DFT results

2H-WTe2 (P63/mmc), sheet, 2 layers
functional: r²SCAN
computed band gap: 1.15 eV
measured: WTe2 (1T', 6-layer polytype): band gap 0.06 eV (quantum spin Hall monolayer on bilayer graphene/6H-SiC, scanning tunneling spectroscopy)

HfZrO3Te, neutral oxygen vacancy (site 3 of 3) in a sheet, 24 atoms per supercell
functional: HSE06@PBE
remark: doubtful
computed widest gap near the Fermi level: 1.164 eV

Mo3B2 (P4/mbm), neutral boron self-interstitial, 30-atom supercell, B-rich conditions
functional: PET-OMat-S (machine-learned potential)
defect formation energy: 2.47 eV

D88 pentatitanium trisilicide, germanium atom occupying a silicon lattice site, 1 in every 12 substituted
functional: revPBE
density of states within about 0.4 eV of the Fermi level: 0.688 states/eV per atom

LiMg2 (R32), (10-10) surface, 7.9 Å film
functional: GGA-PBE
surface energy: 0.69 J/m²

lanthanum monoxide (Fm-3m), (110) surface, film thickness 3.6 Å
functional: MACE-MPA-0 (machine-learned potential)
surface energy: 0.80 J/m²

ordered Sn0.5Si0.25Ge0.25O2 (P1)
functional: PBE+D3
hole mass (harmonic mean over directions): 4.172 m_e
energy of mixing from SnSiO4 and SnGeO4 in the C2 structure: 5.009 meV/atom

ordered NbAs0.5P0.5 (Imm2)
functional: GGA-PBEsol
remark: without LO-TO splitting
top optical phonon: 377 cm⁻¹

rhombohedral lanthanum aluminate
functional: GGA-PBEsol
computed widest gap near the Fermi level: 3.946 eV
computed gap between filled and empty levels: 3.946 eV
measured: band gap 5.6 eV (single crystal, optical measurement)

PbCdSnTeSe2 (Cm)
functional: LDA (VWN)
remark: doubtful: it includes the strain energy of another functional's geometry
energy of mixing from PbCdSnTe3 and PbCdSnSe3 in the Cm structure: 8.949 meV/atom

Rb2NaCoF6 (Fm-3m), (110) surface, film thickness 6.1 Å
functional: GGA-PBE
net moment: 0.40 μB per atom

zinc blende aluminum antimonide, (110) surface, film thickness 10.9 Å
functional: GGA-PBEsol
electron affinity: 4.43 eV
measured: electron affinity 3.65 eV (single crystal, (110) face, photoelectric threshold minus gap)

TaVC (P3m1), nitrogen atom occupying a carbon lattice site, 1 in every 9 substituted
functional: GGA-PBE
density of states within about 0.4 eV of the Fermi level: 0.483 states/eV per atom

Ga2AlP2As (I-4m2), (100) surface, 5.9 Å film
functional: GGA-PBEsol
mean distance to the nearest neighbour: 2.364 Å
distance between the film's outermost nuclei: 4.487 Å
shortest distance between two atoms: 2.332 Å

ScS (Immm)
functional: GGA-PBEsol
lattice constant a: 3.642 Å
lattice constant b: 3.647 Å
lattice constant c: 5.149 Å
density: 3.740 g/cm³
mean distance to the nearest neighbour: 2.575 Å
mean distance from Sc to its 6 nearest neighbours: 2.576 Å
measured: ScS (NaCl type, Fm-3m): density 3.66 g/cm³ (298 K)

FeNiB2 (Pmn2_1), (100) surface, film thickness 9.2 Å
functional: RPBE
remark: doubtful
density of states within about 0.2 eV of the Fermi level: 0.434 states/eV per atom